Calculated properties

At the r²SCAN+D3(BJ)+SOC level, orthorhombic InVO₄ (indium vanadate) (No. 30) shows a cell volume per atom of 11.3 Å3/atom. As measured, InVO4 (Cmcm) has a volume of 13.53 Å³/atom (diffraction). At the PBEsol+D3 level, Ga2SSe2 (I41md) (remark: doubtful: it includes the strain energy of another functional's geometry) shows a ΔEf of -0.56 eV atom⁻¹. According to r²SCAN+rVV10, rhombohedral Ge₉C (No. 160) (uniaxial strain ∥ [0001]: +1.6%, transverse dimensions constant) has a DOS within ~0.2 eV of EF of 0.065 states/eV per atom, a strain energy Es of 3.055 meV atom⁻¹ and a tension-positive uniaxial stress of 2.926 GPa. According to PET-OMat-S (machine-learned potential), GaGe2Sb (I-42d) has a second-order elastic constant C44 of 35.80 GPa, a VRH Poisson's ratio of 0.245, an empirically predicted hardness HV of 4.209 GPa, a polycrystalline longitudinal sound velocity of 4.007 km s⁻¹, a transverse elastic wave velocity in the polycrystal of 2.330 km s⁻¹ and a Debye temperature from elastic constants of 255.8 K.